First-principles data

1. hexagonal La2O2S, neutral interstitial H, 30-site supercell: LDA net spin moment of the cell 1 μB, largest spin moment on one atom 0.218 μB
2. cubic MoNiSi (F-43m), neutral Mo-on-Si antisite, 24-site supercell: PBEsol mean outward shift of the defect site's first shell of neighbours 0.178 Å, largest shift of a host atom 0.178 Å
3. Cd4Hg4Te3SSe4 (R3m): Stillinger-Weber (force field) volume 30 Å³ per atom
4. orthorhombic CdP2 (Pna21), neutral native P interstitial, 24-site supercell: PBEsol+D3(BJ) (remark: doubtful) calculated widest gap near the Fermi level 0.444 eV [experiment: undoped CdP2 (P43212): band gap 2.06 eV (single crystal, 300 K)]
5. CdO, slab cut parallel to the (10-10) plane, ~12 Å thick, outermost Cd replaced by Cu: vdW-DF-C09 density of states within about 0.2 eV of the Fermi level 0.414 states/eV per atom, spin polarisation near the Fermi level -6.00 %, largest spin moment on one atom 0.125 μB
6. hexagonal TaNbCo3Cu3 (P-6m2): r2SCAN lattice constant a 5.208 Å, lattice constant c 4.202 Å
7. cubic Fe2Co21B6 (Fm-3m), neutral native B interstitial, 29-site supercell: PBE density of states within about 0.4 eV of the Fermi level 0.952 states/eV per atom, spin polarisation near the Fermi level -48.83 %, net spin moment of the cell 27.46 μB, largest spin moment on one atom 2.890 μB
8. trigonal HfSSe (P3m1), two-dimensional (2D) nanosheet, 3 ML: HSE06 (remark: doubtful) electron affinity 4.8 eV
9. GaAl2Sb2As (Imm2), (100) surface, 4.3 Å film: r2SCAN+D3(BJ) (remark: doubtful: it includes the strain energy of another functional's geometry) surface energy 0.6 J/m²
10. tetragonal SiGe2C5 (I-42m): GFN1-xTB (tight binding) volume 10 Å³ per atom
11. mitrofanovite Pt3Te4, neutral Pt monovacancy (next to 6 Te), 28-site supercell: r2SCAN+SOC density of states within about 0.4 eV of the Fermi level 0.454 states/eV per atom
12. HfZr2Ni3Al3 (Amm2): r2SCAN density of states within about 0.4 eV of the Fermi level 0.468 states/eV per atom
13. YPtSb (F-43m), (110) surface, 13.8 Å film: PBEsol surface energy 1.3 J/m²
14. Cs2Mg2BrCl2I3 (Pm): PBEsol mean electron effective mass 0.30 electron masses
15. (100) orthorhombic ScPdZn surface (Cmcm), 4.3 Å slab: PBEsol mean distance to the nearest neighbour 2.607 Å, distance between the film's outermost nuclei 2.046 Å, shortest distance between two atoms 2.598 Å
16. monoclinic CsLi2AuS2 (C2/m): PET-OMat-S (machine-learned potential) (remark: doubtful: the cell and its end members may not have kept one structure) energy of mixing from CsLi3S2 and CsAu3S2 in the P-3m1 structure -77.34 meV/atom